1. MnFe<sub>2</sub>Pd<sub>2</sub>Ni<sub>7</sub> (Pmm2), -1.5% biaxial strain in the (001) plane: vdW-DF density of states within about 0.4 eV of the Fermi level 0.807 states/eV per atom, spin polarisation near the Fermi level -42.56 %, largest spin moment on one atom 3.408 μB
2. Pr2Zr2O5S2 (I4/mmm), -1.5% biaxial strain in the (001) plane: PET-OMat-S (machine-learned potential) energy relative to the unstrained cell 4.841 meV/atom, mean in-plane stress, positive in tension -2.903 GPa
3. InGa<sub>3</sub>P<sub>2</sub>As<sub>2</sub> (R3m): r2SCAN-L (remark: doubtful: it includes the strain energy of another functional's geometry) formation energy -0.38 eV/atom
4. Cu<sub>2</sub>CdSiS<sub>4</sub> (Pmn2<sub>1</sub>): DFT-HSE06 calculated smallest direct gap 2.372 eV, median energy of the optical transitions 7.091 eV; vs expt.: band gap = 2.45 eV (orthorhombic)
5. HfZrIr<sub>6</sub>B (F-43m), +3% biaxial strain in the (001) plane: SevenNet-0 (machine-learned potential) volume 15.2 Å³/atom
6. Sr<sub>2</sub>Ni<sub>2</sub>SnSi<sub>3</sub> (Cm), -0.75% uniaxial strain along [100]: DFT-PBEsol density of states within about 0.4 eV of the Fermi level 0.446 states/eV per atom, energy relative to the unstrained cell 0.326 meV/atom, uniaxial stress, positive in tension -0.741 GPa
7. FePt<sub>3</sub>Ni<sub>2</sub> (P1), P1 order: r2SCAN-L (remark: doubtful: it includes the strain energy of another functional's geometry) energy relative to the C2/m order -12.40 meV/atom
8. Ca<sub>3</sub>PSb (Pmmn), on the lattice of Sr3PSb: DD-r2SCANH calculated band gap 1.63 eV
9. C<sub>2</sub>H<sub>8</sub>AtN (C2/m): rVV10 formation energy -0.28 eV/atom
10. CdCoO<sub>2</sub> (P4/mmm): DFT-HSE06 (remark: doubtful) calculated band gap 1.13 eV
11. NiPdSn<sub>8</sub> (C222): r2SCAN+rVV10 density of states within about 0.2 eV of the Fermi level 0.346 states/eV per atom
12. C6H4S4 (P-1), at 2 GPa: r2SCAN+D3(BJ) longest distance from C to its first shell of neighbours 1.350 Å, change in volume -11.00 %
13. CoRu<sub>2</sub>Cu (P4/mmm): SevenNet-0 (machine-learned potential) bulk modulus 189 GPa
14. VPd<sub>3</sub> (P6<sub>3</sub>/mmc): DFT-PBEsol (remark: without LO-TO splitting) highest zone-center phonon frequency 246 cm-1
15. Na<sub>2</sub>TaBiSe<sub>6</sub> (R-3): DFT-PBEsol formation energy -0.47 eV/atom
16. Cu<sub>2</sub>BiScSe<sub>4</sub> (Amm2): DFT-HSE06 density 5.707 g/cm³, mean distance to the nearest neighbour 2.509 Å
17. C<sub>6</sub>FI<sub>2</sub>N<sub>3</sub>O<sub>6</sub> (C2): rVV10 calculated band gap 1.64 eV
18. MgTiCl<sub>6</sub> (P3): MS2 (remark: doubtful: it includes the strain energy of another functional's geometry) energy relative to the R-3 order 26.43 meV/atom
19. CsRbK<sub>2</sub>Sr<sub>4</sub>Bi<sub>4</sub> (I4mm), +1.6% biaxial strain in the (001) plane: DFT-r2SCAN lattice constant a 8.246 Å, lattice constant c 17.18 Å, density 4.217 g/cm³, mean distance to the nearest neighbour 3.473 Å, shortest distance from K to its first shell of neighbours 3.619 Å, longest distance from K to its first shell of neighbours 3.619 Å
20. SrCaTi<sub>4</sub>O<sub>8</sub> (Amm2): DFT-r2SCAN formation energy -3.19 eV/atom
21. Sc<sub>2</sub>Hf<sub>3</sub>N<sub>4</sub> (P-3m1): BEEF-vdW (remark: doubtful: it includes the strain energy of another functional's geometry) formation energy -1.66 eV/atom
22. phosphorus (P) (R-3m), started as C2/m: r2SCAN+D4 volume 18.1 Å³/atom; vs expt.: P (Cmce): volume = 19.03 Å³/atom (293 K, diffraction)
23. C6H18BGaO (P21/c): TM mean electron effective mass 0.91 m_e
24. Zr<sub>5</sub>WZn<sub>2</sub> (I4/mmm), -3% biaxial strain in the (110) plane: HSE03+SOC density of states within about 0.2 eV of the Fermi level 0.931 states/eV per atom
25. potassium oxopentachloromolybdate(V) (K<sub>2</sub>MoOCl<sub>5</sub>) (I4mm): DFT-HSE06 hole mass (harmonic mean over directions) 2.076 m_e, largest spin moment on one atom 0.906 μB
26. LiZn<sub>2</sub>AlSe<sub>4</sub> (I-4): SCAN+rVV10 (remark: doubtful: it includes the strain energy of another functional's geometry) formation energy -0.99 eV/atom
27. C<sub>4</sub>H<sub>6</sub>O<sub>2</sub>Se<sub>2</sub> (P-1): r2SCAN+D3(BJ) hole mass (harmonic mean over directions) 3.153 m_e
28. Cr6InP (Pm-3): DFT-PBEsol (remark: without LO-TO splitting) highest zone-center phonon frequency 338 cm-1
29. Zr<sub>2</sub>N<sub>2</sub>O (I4/mmm), +3% biaxial strain in the (100) plane, other dimensions held: DFT-PBEsol (remark: without LO-TO splitting) highest zone-center phonon frequency 655 cm-1
30. WNb (R-3m): PET-OMAD-S (machine-learned potential) volume 17.0 Å³/atom
31. ordered PuAs<sub>0.75</sub>P<sub>0.25</sub> (Pm-3m), +1.5% biaxial strain in the (001) plane, other dimensions held: optB86b-vdW+SOC net magnetic moment 2.28 μB/atom
32. chromium(II) iodide (CrI<sub>2</sub>) (Cmc2<sub>1</sub>): r2SCAN+D3(BJ) volume 33.5 Å³/atom; vs expt.: volume = 33.43 Å³/atom (diffraction)